crystal; space group; case; lab value; method; remark; result
AlSb; Cmcm; -; "AlSb (F-43m): shear modulus = 32.5 GPa (isotropic average); AlSb (zincblende, F-43m): Young's modulus = 79.4 GPa (isotropic polycrystal average)"; DFT (PBEsol); -; "DOS within ~0.2 eV of EF 0.334 states/eV per atom; average electron speed at the Fermi level 8.496 10⁵ m/s; arithmetic mean of the Voigt and Reuss shear moduli 28.56 GPa; VRH Young's modulus 73.30 GPa; E − EWZ 112.8 meV atom⁻¹"
MgHgF3; Pm-3m; -; -; LDA (VWN); -; DOS within ~0.2 eV of EF 0.433 states/eV per atom
Re1 S1 Se1; P-6m2; -; -; DFT-LDA; -; DOS within ~0.2 eV of EF 0.775 states/eV per atom
Se2 Te2 Ti1 W1; P3m1; -; -; vdW-DF2; -; DOS within ~0.2 eV of EF 0.308 states/eV per atom
Au; Fm-3m; at 4 GPa; Au (Fm-3m) at ambient pressure: plasma energy = 8.6 eV (Drude model); DFT (PBEsol); -; "DOS within ~0.2 eV of EF 0.280 states/eV per atom; average electron speed at the Fermi level 13.45 10⁵ m/s; directionally averaged bare plasma frequency 9.032 eV; direction-averaged ρλ 8.244 10⁻¹⁶ Ω m²"
TiCoAgAl; P4mm; -; -; DFT (PBE); -; "DOS within ~0.2 eV of EF 0.919 states/eV per atom; arithmetic mean of the Voigt and Reuss shear moduli 49.28 GPa; VRH Young's modulus 131.0 GPa; C11 174.4 GPa; C12 106.7 GPa; C13 108.1 GPa"
C3 Ge2 Pb5; P3m1; at 4.5 GPa; -; DFT (r2SCAN); -; DOS within ~0.2 eV of EF 0.265 states/eV per atom
tetragonal Mo2B; I4/mcm; -; -; optB88-vdW; -; DOS within ~0.2 eV of EF 0.722 states/eV per atom
Ge1 Pd4 Si1; P-6m2; -; -; DFT (PBE); -; DOS within ~0.2 eV of EF 0.488 states/eV per atom
Co1 Ge1 Ni1 Si1; Pmm2; -2.4% biaxial strain in the (010) plane; -; WC; -; "DOS within ~0.2 eV of EF 0.496 states/eV per atom; average electron speed at the Fermi level 3.241 10⁵ m/s"
Mo1 Re1 S3 Te1; P3m1; -; -; PBE+D3(BJ); -; DOS within ~0.2 eV of EF 0.352 states/eV per atom
AgNiAsCl; R3m; -; -; DFT (PBE); -; "DOS within ~0.2 eV of EF 0.630 states/eV per atom; average electron speed at the Fermi level 3.186 10⁵ m/s"
Ba1 Ge2 O6 Pb1; P4/mmm; -; -; DFT (PBE); doubtful; DOS within ~0.2 eV of EF 0.025 states/eV per atom
C1 Ge1 Si6; Cm; -; -; rSCAN; -; DOS within ~0.2 eV of EF 0.071 states/eV per atom
L12 AlCo3; -; -; -; DFT (PBE); -; "DOS within ~0.2 eV of EF 1.561 states/eV per atom; average electron speed at the Fermi level 1.613 10⁵ m/s; spin polarisation of the electronic states near the Fermi level -84.00 %; arithmetic mean of the Voigt and Reuss shear moduli 41.39 GPa; VRH Young's modulus 115.6 GPa; C11 200.2 GPa"
L12 Fe3Pt; -; -; ordered moment = 2.7 μB (for Fe); TPSS; -; "DOS within ~0.2 eV of EF 1.056 states/eV per atom; spin polarisation of the electronic states near the Fermi level -50.59 %; maximum site-projected spin moment 2.637 Bohr magnetons"